Calculated properties

Task: estimate the HSE06@PBE result for the (10-10) surface of CsInI2 (space group P-3m1) (17.9 Å film).
Answer: calculated E_gap 3.10 eV

Q: What does PBEsol give for the (1 1 0) facet of sodium carbide (space group I41/acd) (7.1 Å thin film)?
A: The conduction band minimum below the vacuum level is 1.62 eV.

Task: estimate the HSE06 result for neutral Ge on the Si site (next to 1 Ge and 3 Si) in ordered Sn0.3Ge0.4Si0.3 (space group Cm) (cell size N_atoms = 30).
Answer: calculated energy gap between occupied and unoccupied states 0.063 eV

Q: What does r2SCAN give for alpha-cobalt (space group P63/mmc)?
A: The density of states within about 0.2 eV of the Fermi energy is 0.741 states/eV per atom, the spin polarization P close to the Fermi level is -67.08 % and the largest local spin magnetic moment μ_spin is 1.838 μ_B.
As measured, Co (P63/mmc) has an ordered moment of 1.71 μB (powder, for Co).